Q: What does PET-MAD-S 1.6 (machine-learned potential) give for HfV5W2 [I4/mmm]?
A: The volume is 15 Å³/atom.

Task: estimate the hybrid DFT (HSE06) result for Zr2NbTaN4 [Pmm2].
Answer: volume 11 Å³/atom

Task: estimate the DFT-LDA result for In2SnTe5 [P1].
Answer: volume 37 Å³/atom

Q: What does r²SCAN+SOC give for HfZr2CN2 [Immm]?
A: The volume is 12 Å³/atom.

Task: estimate the PET-OMat-S (machine-learned potential) result for BaAgSn3 [I4mm].
Answer: volume 30 Å³/atom

Task: estimate the DFT (PBEsol) result for Hf3TaRh2 [P4/mmm].
Answer: volume 18 Å³/atom

Q: What does DFT (r2SCAN) give for Sc4S [R-3m] (under 1 GPa)?
A: The volume is 22 Å³/atom.

Task: estimate the hybrid DFT (HSE06) result for LiTiRhGe [F-43m].
Answer: volume 13 Å³/atom

Q: What does HISS+SOC give for In5As4Sb [R3m]?
A: The volume is 29 Å³/atom.

Task: estimate the DFT (r2SCAN) result for Ti2MoAl5 [Pmmm].
Answer: volume 15 Å³/atom

Task: estimate the DFT (r2SCAN) result for Sc2Se2Te [Immm] (+1.5% biaxial strain in the (100) plane).
Answer: volume 28 Å³/atom

Task: estimate the rMS-RPBEl result for InGaNAs [Pmc21].
Answer: volume 19 Å³/atom

Q: What does MACE-MPA-0 (machine-learned potential) give for K3ClBr2 [P-3m1]?
A: The volume is 36 Å³/atom.

Q: What does PET-MAD-S 1.6 (machine-learned potential) give for Pb2CdSnS4 [Pmm2]?
A: The volume is 25 Å³/atom.

Task: estimate the BEEF-vdW result for TiCo2Sn [I4/mmm].
Answer: volume 14 Å³/atom
In experiments on TiCo2Sn (Fm-3m), the volume is 14.02 Å³/atom (diffraction).

Task: estimate the r²SCAN+SOC result for Y8Si5C [I-4] ((001) biaxial strain, ε = +1.2%).
Answer: volume 24 Å³/atom